When ordered W$_{0.5}$Mo$_{0.5}$SeTe in P$\bar{6}$m2 (uniaxial strain ε = +2.25% along [1$\bar{1}$00]) is calculated with optB88-vdW, the theoretical minimum direct band gap is 0.519 eV.
When gray antimony (Sb) (+3.6% biaxial strain in (0001), no Poisson relaxation) is calculated with PET-OMat-S (machine-learned potential), the elastic strain energy is 25.34 meV/atom and the mean in-plane stress σ$_{∥}$ (positive = tensile) is 3.148 GPa.
We ran DFT (PBEsol) on TiPdSi$_{2}$ in Pmc2$_{1}$ and found that its mean atomic volume is 14 Å³ per atom.
When MnSiO3 in R3c (at 2.5 GPa) is calculated with r2SCAN meta-GGA, the largest local spin magnetic moment μ$_{spin}$ is 4.542 μB.
When GaGe in F-43m is calculated with DFT-LDA, the DOS within ~0.2 eV of E$_{F}$ is 0.563 states/eV per atom, the mean Fermi speed is 7.793 10⁵ m/s, the elastic stiffness coefficient c$_{11}$ is 60.43 GPa, the elastic stiffness coefficient c$_{12}$ is 61.86 GPa and the elastic stiffness coefficient c$_{44}$ is 3.32 GPa.
When LaYAl2O6 in P4/mmm is calculated with WC, the theoretical minimum direct band gap is 3.450 eV.
We ran DFT (PBEsol) on MgSnAs$_{2}$ in I$\bar{4}$2d (with the lattice vectors of MgGeAs$_{2}$) and found that its bulk modulus K is 79 GPa.
We ran DFT (PBEsol) on LuSF in R$\bar{3}$m and found that its theoretical bandgap energy is 2.2 eV.
When ordered Si$_{0.75}$Ge$_{0.25}$O$_{2}$ in Pmmm is calculated with r2SCAN meta-GGA, the mean atomic volume is 8 Å³ per atom.
When 4H-gold (uniaxial strain ε = +0.75% along [0001]) is calculated with RPBE, the mean atomic volume is 19 Å³ per atom. In the lab, unstrained Au (Fm-3m) shows a volume of 16.96 Å³/atom (diffraction).
When vanadium dioxide (VO$_{2}$) in I4/mmm is calculated with HSE06 hybrid DFT, the magnetization M is 0.3 μB/atom.
We ran DFT (PBE) on Mn$_{2}$InB$_{2}$ in Cmmm (with the lattice vectors of Mn$_{2}$AlB$_{2}$) and found that its DOS within ~0.2 eV of E$_{F}$ is 0.689 states/eV per atom.
When Ti2Co21B6 in Fm-3m is calculated with DFT (PBE), the cell length a is 10.45 angstrom. In the lab, Ti2Co21B6 (Fm-3m) shows a = 10.537 Å (298 K).
We ran DFT (PBEsol) on scandium niobate (ScNbO$_{4}$) in Cmmm and found that its lowest zone-center optical phonon frequency (negative if imaginary) is -113.0 1/cm and its orientationally averaged electronic relative permittivity ε$_{r}$,∞ is 5.826.
We ran SevenNet-0 (machine-learned potential) on rock-salt AlSb in Fm-3m and found that its mean atomic volume is 24 Å³ per atom. Experimentally, AlSb (F-43m) has a volume of 28.86 Å³/atom (diffraction).
We ran DFT (PBEsol) on MgHgZnO$_{3}$ in Cm (P = 8 GPa) and found that its cell length a is 11.02 angstrom, its b lattice parameter is 3.236 angstrom, its cell length c is 4.712 angstrom, its D$_{calc}$ is 7.382 g cm⁻³ and its mean nearest-neighbour distance is 1.971 angstrom.
We ran non-SCC DFTB (tight binding) on alpha-quartz SiO2 in P3221 (+3% uniaxial strain along [1-100], other dimensions held) (remark: without LO-TO splitting) and found that its highest phonon wavenumber at q = 0 (without LO–TO splitting) is 1185 1/cm. Measurements on unstrained SiO2 (P3221) find a highest zone-centre phonon of 1157 cm⁻¹ (1.5 K, infrared reflectivity fit).
When hexagonal La2O3 in P-3m1 is calculated with PBE+D3(BJ), the lowest zone-center optical phonon frequency (negative if imaginary) is 101.5 1/cm.
When HfZr$_{2}$VN$_{4}$ in P4mm (-1% biaxial strain parallel to (001)) is calculated with DFT (PBE), the mean atomic volume is 11 Å³ per atom.
When AlBP2 in Amm2 is calculated with DFT-LDA, the theoretical bandgap energy is 0.7 eV.
We ran HSE06@PBE on thortveitite-type indium disilicate and found that its theoretical bandgap energy is 4.4 eV.
When ordered Ga$_{0.5}$Al$_{0.5}$As$_{0.5}$Sb$_{0.5}$ in R3m (uniaxial strain ε = +1% along [0001]) is calculated with HSE06@PBE, the theoretical minimum direct band gap is 1.001 eV.
When NaCl-type scandium arsenide is calculated with DFT (PBE), the mean atomic volume is 21 Å³ per atom. As measured, it has a volume of 20.39 Å³/atom (diffraction).
We ran PBE+D3(BJ) on SnReS$_{2}$Se$_{2}$ in P3m1 and found that its mean atomic volume is 21 Å³ per atom.